Simulation summary

cubic HgF₂ | DFT (PBEsol) (remark: doubtful) | one-third of the trace of the high-frequency dielectric tensor 3.929
SrBiS₂F in P4/nmm, #129 | PBE+D3(BJ) (remark: doubtful) | one-third of the trace of the high-frequency dielectric tensor 11.78 | long-wavelength refractive index n∞ averaged over polarisation directions 3.433
cubic ZrO2 in Fm-3m, at 6 GPa | DFT (PBEsol) | one-third of the trace of the high-frequency dielectric tensor 5.847 | long-wavelength refractive index n∞ averaged over polarisation directions 2.418 | extraordinary minus ordinary refractive index 0.000; vs observed: ZrO2 (cubic, Fm-3m) at ambient pressure: electronic permittivity = 4.8, refractive index = 2.16; ZrO2 (phase not stated) at ambient pressure: size of the birefringence = 0.07
nitratine (NaNO₃) | DFT-LDA | one-third of the trace of the high-frequency dielectric tensor 2.314 | long-wavelength refractive index n∞ averaged over polarisation directions 1.521 | extraordinary minus ordinary refractive index -0.232; vs observed: refractive index = 1.5 (nitratine, at 589 nm, mean refractive index), size of the birefringence = 0.25 (calcite type, single crystal, optically negative)
HfSiO₄ in F-43m, #216 | DFT (PBE) | one-third of the trace of the high-frequency dielectric tensor 2.219; vs observed: HfSiO4 (phase not stated): electronic permittivity = 3.8
NaK₃S₂ in Fd-3m, #227, at the lattice parameters of NaAg₃S₂ | DFT-LDA (remark: doubtful) | one-third of the trace of the high-frequency dielectric tensor 5.100 | long-wavelength refractive index n∞ averaged over polarisation directions 2.258
InGa2P3 in I-4m2, -2.4% uniaxial strain along [100] | DFT (PBEsol) (remark: doubtful) | one-third of the trace of the high-frequency dielectric tensor 10.84 | long-wavelength refractive index n∞ averaged over polarisation directions 3.293
CdZnSe2 in P-4m2 | DFT (PBEsol) (remark: doubtful) | one-third of the trace of the high-frequency dielectric tensor 7.829
Al₂O₃ in R-3, #148, uniaxial strain ε = +1% along [0001] | r2SCAN meta-GGA | one-third of the trace of the high-frequency dielectric tensor 2.971 | long-wavelength refractive index n∞ averaged over polarisation directions 1.724 | extraordinary minus ordinary refractive index -0.035; vs observed: unstrained Al2O3 (phase not stated): electronic permittivity = 3.1 (square of refractive index), refractive index = 1.8 (rounded), size of the birefringence = 0.008
InGa5P5As in P3m1, +2% uniaxial strain along [0001] | r2SCAN meta-GGA (remark: doubtful) | one-third of the trace of the high-frequency dielectric tensor 10.27
β-Si3N4 in P63/m, started as P63/m | DFT (PBE) | one-third of the trace of the high-frequency dielectric tensor 4.250; vs observed: electronic permittivity = 4
AlAs, at a pressure of 4 GPa | DFT (PBE) | one-third of the trace of the high-frequency dielectric tensor 9.222; vs observed: AlAs (F-43m) at ambient pressure: electronic permittivity = 8.16 (300 K)
orthorhombic InS in Pnnm, at 3 GPa | DFT (PBEsol) (remark: doubtful) | one-third of the trace of the high-frequency dielectric tensor 12.55 | long-wavelength refractive index n∞ averaged over polarisation directions 3.543
In₃AlP₄ in R3m, #160, biaxially strained by -1% in the (0001) plane | DFT (PBEsol) (remark: doubtful) | one-third of the trace of the high-frequency dielectric tensor 10.33 | long-wavelength refractive index n∞ averaged over polarisation directions 3.214
AsCl₅ in P2₁/c, #14 | PBE+D3(BJ) | one-third of the trace of the high-frequency dielectric tensor 3.126 | long-wavelength refractive index n∞ averaged over polarisation directions 1.768
zinc-blende GaN, biaxially strained by +1.6% in the (001) plane | DFT-LDA | one-third of the trace of the high-frequency dielectric tensor 5.994; vs observed: unstrained GaN (zinc blende, F-43m): electronic permittivity = 5.35 (single crystal, 300 K)